{"formula": "LiH", "sg": "Fm-3m", "xc": "PBEsol+D3(BJ)", "calculated energy gap [eV]": 2.7}
{"formula": "Zr₃N₂", "sg": "R-3c, rhombohedral", "case": "carbon-on-nitrogen substitution (C_N), sublattice concentration 1/12", "xc": "GGA-PBE", "density of states within about 0.4 eV of the Fermi energy [states/eV per atom]": 0.493}
{"formula": "CdZn3O4", "sg": "Pm", "xc": "GGA-PBE", "calculated energy gap [eV]": 0.3, "expt.": "CdZn3O4 (alloy, P63mc): band gap 2.46 eV (film, near-band-edge luminescence)"}
{"formula": "Ag₂In₂Se₃S", "sg": "C2, monoclinic", "xc": "GGA-PBE", "energy of mixing ΔE_mix (reference states: AgInSe₂ and AgInS₂, both in space group I-42d) [meV/atom]": 2.119}
{"formula": "Nb₃AlCN₃", "sg": "Pmm2, orthorhombic", "xc": "GGA-PBE", "E_form [eV per atom]": -0.8}
{"formula": "WMoSe₄", "sg": "C2/m, monoclinic", "case": "2D form, number of layers: 2", "xc": "r2SCAN+rVV10", "ionization energy [eV]": 5.3}
{"formula": "TaWTe₄", "sg": "P-6m2, hexagonal", "case": "neutral vacant tungsten site (Va_W), 24-atom supercell, referenced to the pure elements", "xc": "MACE-MPA-0 (machine-learned potential)", "remark": "doubtful: it includes the strain energy of another functional's geometry", "formation energy [eV]": 1.2}
{"formula": "MnP-type NiSi", "case": "(100) face, 10.2 Å thick", "xc": "revPBE", "vacuum work function [eV]": 4.6, "expt.": "NiSi (Pnma): work function 4.84 eV (approximate value)"}
{"formula": "B2 LiAg", "xc": "PET-OMAD-S (machine-learned potential)", "atomic volume [A^3/atom]": 15, "expt.": "volume 15.90 Å³/atom (diffraction)"}
{"formula": "GeSb₂Te₄", "sg": "R3m, rhombohedral", "xc": "r²SCAN", "calculated smallest direct gap [eV]": 0.171}
{"formula": "RbO₃Br", "sg": "R3m, rhombohedral", "case": "(11-20) face, 6.1 Å thick", "xc": "r2SCAN+D3(BJ)-ATM", "surface energy γ [J m⁻²]": 0.3}
{"formula": "InTaS₂Se₂", "sg": "Pm, monoclinic", "case": "2D form, 1 ML", "xc": "PBE+D3(BJ)", "remark": "doubtful", "electron affinity (EA) [eV]": 5.3}
{"formula": "Sr2HfTiO6", "sg": "I4/m", "case": "(100) surface, 5.6 Å film", "xc": "GGA-PBEsol", "electron affinity (EA) [eV]": 1.8}
{"formula": "FeMoSi₂", "sg": "P2₁, monoclinic", "case": "(001) face, 9.4 Å thick", "xc": "r²SCAN", "remark": "doubtful: it includes the strain energy of another functional's geometry", "surface energy γ [J m⁻²]": 2.3}
{"formula": "Ag₂CuSn", "sg": "Pmn2₁, orthorhombic", "xc": "LDA", "remark": "doubtful: it includes the strain energy of another functional's geometry", "E_form [eV per atom]": 0.1}
{"formula": "In₄GaP₂As₃", "sg": "R3m, rhombohedral", "xc": "GGA-PBEsol", "E_form [eV per atom]": -0.2}
{"formula": "Ti₄CN₃", "sg": "Pm-3m, cubic", "xc": "r2SCAN+rVV10", "bulk elastic modulus [GPa]": 295}
{"formula": "GeSi₃", "sg": "P2/m, monoclinic", "xc": "GGA-PBE", "a-axis lattice constant [Å]": 6.437, "lattice parameter b [Å]": 3.898, "unit-cell edge length c [Å]": 6.745, "crystal density [g/cm3]": 3.078, "mean distance to the closest neighbouring atom [Å]": 2.375, "β (conventional cell) [deg]": 90.01}
{"formula": "CaGe2", "sg": "P63mc", "case": "(10-10) surface, 6.9 Å film", "xc": "SevenNet-0 (machine-learned potential)", "surface energy γ [J m⁻²]": 0.6}
{"formula": "TiMo", "sg": "Cmmm, orthorhombic", "case": "(100) face, 4.8 Å thick", "xc": "LDA", "density of states within about 0.2 eV of the Fermi energy [states/eV per atom]": 1.284}
{"formula": "CaLaCd₂", "case": "(110)-oriented slab, roughly 11 angstroms thick", "xc": "GGA-PBEsol", "a-axis lattice constant [Å]": 5.399, "lattice parameter b [Å]": 7.635, "mean distance to the closest neighbouring atom [Å]": 3.216, "thickness d from the bottommost to the topmost atom [Å]": 8.276}
{"formula": "wurtzite GaN", "sg": "P63mc", "case": "(10-10) surface, 8.3 Å film", "xc": "MACE-MPA-0 (machine-learned potential)", "surface energy γ [J m⁻²]": 1.5}
{"formula": "AlGaF₆", "sg": "R-3, rhombohedral", "xc": "WC", "remark": "doubtful: it includes the strain energy of another functional's geometry", "energy of mixing ΔE_mix (reference states: GaF₃ and AlF₃, both in space group R-3c) [meV/atom]": 5.547}
{"formula": "ScZrGa₂Ge₂", "sg": "Amm2, orthorhombic", "case": "(010) face, 7.7 Å thick", "xc": "LDA", "density of states within about 0.2 eV of the Fermi energy [states/eV per atom]": 0.512}